Computed values

Compound; Symmetry; System; measured; Theory; Remark; Result
CdSe5 (cadmium selenide); Pmn21; -; -; PBE+D4; -; formation energy 0.08 eV/atom
PbZnNCl; P3m1; -3% isotropic strain within the (0001) plane; -; DFT-LDA; -; electron band mass 0.29 m0
Hf3Ru2CoAs3 (hafnium ruthenium cobalt arsenide); Amm2; -0.75% isotropic strain within the (001) plane; -; DFT (PBE); -; "first-shell Ru bond distance (max.) 3.058 angstrom; out-of-plane strain ε⊥ for the (001) orientation 0.733 %"
ordered Ga0.5In0.5N; P-4m2; -; Ga0.5In0.5N (alloy, wurtzite, P63mc): band gap 1.75 eV (film, 295 K, optical absorption); GW (G0W0 from PBE); -; calculated bandgap energy 0.93 eV
Ru-Co-Sn-Al compound RuCoSnAl; P4mm; +2% isotropic strain within the (001) plane; -; DFT (PBE); -; magnetization M 0.11 Bohr magnetons per atom
MgLa2Ge2 (magnesium lanthanum germanide); P4/mbm; uniaxial strain ε = -1% along [110]; -; PET-OMat-S (machine-learned potential); -; "strain energy 0.697 meV atom⁻¹; σ_uniaxial (tensile > 0) -0.803 GPa"
In4GaAlAs6; Cm; -; -; DFT-LDA; -; formation energy -0.25 eV/atom
thortveitite-type Sc2Si2O7; -; +1% isotropic strain within the (001) plane; -; DFT (PBEsol); doubtful: the differences between the cells may be largely numerical noise or rounding; directional harmonic mean hole mass ⟨1/mh*⟩⁻¹ 3.008 m0